crystal, space group, case, measured, method, remark, result
NaCl-type SrS, -, -, volume = 27.27 Å³/atom (diffraction), DFT-PBEsol, -, V/N 27 Å³/atom
CdCu3S4, P4mm, on the lattice of CdSn3S4, -, rev-vdW-DF2, -, ⟨d_NN⟩ 2.440 Å; average nearest-neighbor distance at the 4-coordinate Cu site 2.454 Å
SnReTe4, P3m1, -, -, rev-vdW-DF2, -, density of states within about 0.2 eV of the Fermi energy 0.852 states/eV per atom
CuAu-ordered AlGaAs2, P-4m2, -3% biaxial strain in the (110) plane, -, DFT-PBE, -, calculated minimum direct energy gap 0.911 eV
CuGaSeTe, I212121, +1% biaxial strain in the (001) plane, -, PET-MAD-S 1.6 (machine-learned potential), -, energy difference ΔE with respect to the unstrained lattice 0.963 meV per atom; avg. in-plane stress (+ = tension) 0.646 GPa
nitratine (NaNO3), -, -3% biaxial strain in the (0001) plane, -, PBE+D3, -, energy difference ΔE with respect to the unstrained lattice 4.563 meV per atom; avg. in-plane stress (+ = tension) -1.949 GPa
BiSbSe3, -, "atomically thin sheet, +1% biaxial strain in its plane", -, DFT-HSE06, -, calculated energy band gap 1.1 eV
Fe2Ni, I4/mmm, -1.6% biaxial strain in the (001) plane, -, DFT-PBE, -, cell length a 2.449 Å; unit-cell parameter c 11.25 Å; ρ_calc 8.388 g/cm³; ⟨d_NN⟩ 2.449 Å; distance from iron to the closest atom in its first coordination shell 2.449 Å; maximum distance from Fe to its first-shell neighbors 2.613 Å
Cs3KAg2Sb2, Pm, -1.5% biaxial strain in the (001) plane, -, HSE06@PBE, -, calculated energy band gap 1.6 eV
ZnGeO3, Ibam, on the lattice of ZnSiO3, -, DFT-PBE, -, electron band mass 0.34 m0
AgCd2CCl, P4/mmm, -, -, DFT-PBE, -, "c13 54.52 GPa; c33 119.5 GPa; c44 17.05 GPa; Poisson's ratio from the Hill-averaged bulk and shear moduli 0.352; speed of sound (longitudinal, polycrystalline) 3.942 km s⁻¹; speed of sound (shear waves, polycrystal) 1.883 km s⁻¹"
SnSi4C3Ge2, R3m, at 2 GPa, -, GFN1-xTB (tight binding), -, V/N 16 Å³/atom
ordered Hf0.5Ti0.5O2, P4/mmm, -, -, PET-OMat-S (machine-learned potential), -, V/N 10 Å³/atom
Ge7Si, P3m1, "+3% biaxial strain in the (0001) plane, other dimensions held", -, PET-MAD-S 1.6 (machine-learned potential), without LO-TO splitting, highest Γ-point phonon frequency 373 1/cm
GeSb2Te4, -, "atomically thin sheet, -1% biaxial strain in its plane", -, DFT-HSE06, -, calculated energy band gap 0.6 eV
Bi2WO6, Cmce, -, -, DFT-PBEsol, doubtful, electron band mass 0.32 m0
ZrTi4N5, I4/m, +1.2% uniaxial strain along [100], -, GFN1-xTB (tight binding), -, energy difference ΔE with respect to the unstrained lattice 1.358 meV per atom; longitudinal stress in uniaxial tension (+) or compression (−) 3.448 GPa
BiSbTe3, R3m, +1.5% uniaxial strain along [11-20], -, DFT-HSE06, -, calculated minimum direct energy gap 0.283 eV
Sb2Ti2O7, Fd-3m, -, -, DFT-PBEsol, -, ρ_calc 5.724 g/cm³; ⟨d_NN⟩ 2.025 Å; cell length a 10.15 Å; average nearest-neighbor distance at the 6-coordinate Ti site 1.960 Å
Ca3Ag3AsP2, P3, -, -, PET-OMat-S (machine-learned potential), -, heat of formation -0.8 eV per atom
Cs2SnI6, Fm-3m, -, -, HSEsol, -, calculated energy band gap 0.9 eV
SrLaFeTiO6, F-43m, +0.75% uniaxial strain along [111], -, CHGNet 0.3.0 (machine-learned potential), -, energy difference ΔE with respect to the unstrained lattice -1.922 meV per atom; longitudinal stress in uniaxial tension (+) or compression (−) 0.590 GPa
GaBSb2, P-4m2, -, -, PET-OMAD-S (machine-learned potential), -, lowest Γ-point phonon frequency excluding acoustic modes (imaginary reported as negative) 80.01 1/cm
Ga3NPSb, P3m1, -, -, LAK, -, density of states within about 0.2 eV of the Fermi energy 0.149 states/eV per atom
Rb2Fe3GeF12, C2/m, -, -, PBE+U, -, "calculated lowest unoccupied minus highest occupied band energy on the Brillouin-zone sampling grid (can exceed the band gap, 0 if smaller than 0.1 eV) 2.57 eV"
ZnS, P3m1, -3.6% uniaxial strain along [0001], "unstrained ZnS (cubic, F-43m): band gap = 3.68 eV (298 K)", DFT-PBE, -, calculated energy band gap 2.1 eV
ordered W0.5Mo0.5Se2, -, "atomically thin sheet, +3% biaxial strain in its plane", -, DFT-r2SCAN, -, directional harmonic mean hole mass ⟨1/m_h*⟩⁻¹ 1.913 m0; energy difference ΔE with respect to the unstrained lattice 24.79 meV per atom; average in-plane stress (tensile positive) 4.015 N/m
CSi7, R3, +1.6% biaxial strain in the (0001) plane, -, Tersoff (force field), -, energy difference ΔE with respect to the unstrained lattice 4.695 meV per atom; avg. in-plane stress (+ = tension) 2.994 GPa
YIn2Al2N5, Cm, -, -, rev-vdW-DF2, -, directional harmonic mean hole mass ⟨1/m_h*⟩⁻¹ 1.539 m0
NaCuO, F-43m, -, -, r2SCAN+D3(BJ), doubtful: it includes the strain energy of another functional's geometry, heat of formation -0.6 eV per atom
MoNiGeSi, P21/m, -, -, DFT-PBE, -, average nearest-neighbor distance at the 6-coordinate Mo site 2.558 Å
GaAl4PAs4, R3m, +1% biaxial strain in the (0001) plane, -, PET-OMat-S+D3(BJ) (machine-learned potential), -, energy difference ΔE with respect to the unstrained lattice 2.245 meV per atom; avg. in-plane stress (+ = tension) 1.596 GPa